crystal & symmetry & case & method & result & experiment \\
\hline
MoS2 & P63/mmc, no. 194 & carriers: holes & full matrix elements in PBEsol, on HSE06's bands & mobility of holes computed using the full matrix elements 670 cm²/(V s) & - \\
LiNiPO4 & Pnma & - & r2SCAN+U & ρ_calc 3.88 g/cm3; energy relative to the most stable decomposition products -14 meV atom⁻¹ & - \\
fluorite-type PtAl2 & Fm-3m & - & r²SCAN & volume per atom 17.1 A^3/atom & volume = 17.20 Å³/atom (diffraction) \\
NiNb8PTe8 & C2/m, no. 12 & - & r2SCAN+rVV10 & volume per atom 23.7 A^3/atom & - \\
NbGa2Al & I4/mmm, no. 139 & - & phonons alone in r2SCAN, at 300 K & conduction-electron mean free path at 300 K calculated with r2SCAN plus any correction for spin-orbit interaction 20.6 nm; phonon-limited electrical resistivity at 300 K 31.10 μΩ·cm & - \\
L10 NiCu & P4/mmm & (110) surface & r²SCAN & specific surface energy 2.13 J/m2 & - \\
IrPt3Ag4As & Amm2, no. 38 & - & r2SCAN+rVV10, from the Fermi surface & average plasma frequency 5.17 eV & - \\
Y5Pd2Bi & I4/mcm & - & r²SCAN & ρ_calc 6.84 g/cm3; energy relative to the most stable decomposition products 4 meV atom⁻¹; cohesion energy 4.64 eV atom⁻¹; electronic density of states at the Fermi level N(EF) 0.71 per eV per atom & - \\